crystal; space group; system; functional; remark; result; measured
GdNi4Au; F-43m; -; r2SCAN meta-GGA; -; magnetic moment 0.93 μB/atom; -
CaThBi4; Cmcm; -; r²SCAN+rVV10; -; calculated energy gap 0.00 eV; -
Ca3SiO5; P4/ncc; -; r2SCAN meta-GGA; -; magnetic moment 0.00 μB/atom; -
MoSe2: monolayer MoSe2 with 1 F, 2 Mo, 1 O and 2 H added, structure 510c4e; -; -; r2SCAN meta-GGA; -; energy relative to the starting structure -5.28 eV; -
NdPS; Pnma; -; r2SCAN meta-GGA; -; "average surface energy of the equilibrium crystal shape 0.69 J/m²; proportion of the equilibrium particle surface occupied by the dominant facet type 36 %; flatness of the equilibrium crystal shape 1.18; elongation of the equilibrium crystal habit 1.51; E_f of a 5 nm nanoparticle -1.674 eV atom⁻¹"; -
orthorhombic YAlO3; -; -; r²SCAN+rVV10; -; ΔE_f -3.71 eV atom⁻¹; formation enthalpy -1813.4 kJ/mol (perovskite, 298 K)
α-Ga2O3; R-3c; -; r2SCAN meta-GGA; -; calculated energy gap 3.55 eV; band gap 5.1 eV (α, corundum)
Ni3Si; Pm-3m; -; r2SCAN meta-GGA; -; magnetic moment 0.00 μB/atom; -
RbAs4O6I; P6/mmm; (0001) facet; r²SCAN+rVV10; -; "semi-local DFT ionization potential (IP) 6.24 eV; electron affinity (semilocal DFT) 3.24 eV"; -
hexagonal Ta2N; P-31m; (20-21) facet; r2SCAN meta-GGA; -; specific surface energy 2.95 J/m²; -
MgZrIr2Sb2; P-4m2; -; r2SCAN meta-GGA; -; "D_calc 9.94 g/cm3; E_hull (compound itself excluded from the hull) 28 meV per atom; cohesive energy 5.21 eV atom⁻¹; DOS(E_F) 0.48 per eV per atom"; -
Ruddlesden-Popper Eu2TiO4; -; -; r2SCAN meta-GGA; -; "D_calc 7.43 g/cm3; E_hull (compound itself excluded from the hull) -8 meV per atom; cohesive energy 6.28 eV atom⁻¹; DOS(E_F) 0.37 per eV per atom"; -
Fe Σ5(210) with B; -; -; our DFT code (PBE); -; "segregation energy E_seg -2.75 eV per solute; grain boundary embrittling potency -1.07 eV per solute; segregation energy ΔE_seg for the least favourably bound solute atom -2.75 eV; grain boundary expansion 0.523 angstrom"; -
LaPdGe; Imm2; (011) facet; r2SCAN meta-GGA; -; specific surface energy 0.82 J/m²; -
KNaSO4; P3m1; -; r2SCAN meta-GGA; -; magnetic moment 0.00 μB/atom; -
NbO2F; P4/mmm; -; HSE06 hybrid DFT; -; calculated minimum direct band gap 3.46 eV; NbO2F (ReO3 type, Pm-3m): optical gap 3.1 eV (diffuse reflectance)
tetragonal PbSnF4; -; -; r²SCAN+rVV10; -; volume per atom 15.6 Å^3/atom; -
CsAgBr2; Cmcm; -; r²SCAN+rVV10; -; ΔE_f -1.25 eV atom⁻¹; -
MnICl; Pmmn; -; r²SCAN+rVV10; -; ΔE_f -1.18 eV atom⁻¹; -
Ruddlesden-Popper K3Zn2F7; -; -; r2SCAN meta-GGA; -; volume per atom 14.4 Å^3/atom; volume 14.60 Å³/atom (diffraction)
Ru3Ge/Ru(0001) under −2% strain at 100 °C; -; -; RPBE energies in a Boltzmann average over cells with 0 to 3 CO; -; CO surface coverage 0.50 ML; -
ZrRu6P4; P-6m2; -; DFT (PBEsol); -; volume per atom 13.5 Å^3/atom; -
IrPtBe2; Fm-3m; -; r2SCAN meta-GGA; -; "D_calc 15.33 g/cm3; E_hull (compound itself excluded from the hull) -14 meV per atom; cohesive energy 5.84 eV atom⁻¹; DOS(E_F) 0.18 per eV per atom"; -
NaYO2; R-3m; -; r2SCAN meta-GGA; -; ΔE_f -3.06 eV atom⁻¹; -
Ag(111) (T = 150 °C, p = 100 Pa); -; -; our DFT code (PBE); -; "minimum energy change for swapping with a second-layer atom 0.00 eV; O + H reaction barrier 0.83 eV; barrier height for OH + H 0.84 eV"; -
Ru: the Ru(0001) surface with 1 C and 3 O added, structure 6add01; -; -; our DFT code (PBEsol); -; energy relative to the starting structure -0.37 eV; -
thallium-doped SnS with a dopant concentration of 10^18.53 cm⁻³, grown at 400 °C and anion share 1; -; -; VASP (PBEsol with hybrid band edges); in holes, at the solubility limit; base-10 logarithm of the doping limit per cm³ 20.21; -
sodium-doped SnSe with a dopant concentration of 10^19.9 cm⁻³, grown at 700 °C and anion share 1; -; -; HSE (33% exact exchange); -; thermal ionisation energy of the acceptor 0.00300 eV; -
RbNa3Li2Sb2; R-3m; -; r²SCAN+rVV10; -; magnetic moment 0.00 μB/atom; -
Li/Al-codoped ZnTe (11% ZnSe, N_Li = 10^17.3 cm⁻³, N_Al = 10^20.2 cm⁻³, T_growth = 1000 °C, anion share = 0.8); -; -; VASP (PBEsol); -; "log10 p (cm^-3) 19.12; thermal ionisation energy of the acceptor 0.0488 eV; log10 concentration at the solubility limit (at./cm³) 21.12; supersaturation in energy terms -0.186 eV"; -
Cu2O, doped with 10^19.85 cm⁻³ Na, grown at 835 °C with anion share 1; -; -; VASP (PBEsol); -; thermal ionisation energy of the acceptor 0.145 eV; -
L12 Pd3Pb; -; (211) facet; r2SCAN meta-GGA; -; specific surface energy 1.30 J/m²; -